DFT results

When WSSe (alloy, P63/mmc) is measured, the optical gap is 1.77 eV (1 layer, micro-photoluminescence peak). Within HSE12s, orthorhombic WSSe [Pmma] is found to have a calculated minimum direct band gap of 1.748 eV and a hole effective mass mh* harmonically averaged over directions of 0.682 m₀.
Within r²SCAN, a hexagonal ScTaN2(11-20) slab [P63/mmc] (7.6 Å film) is found to have a surface energy of 3.01 J/m^2.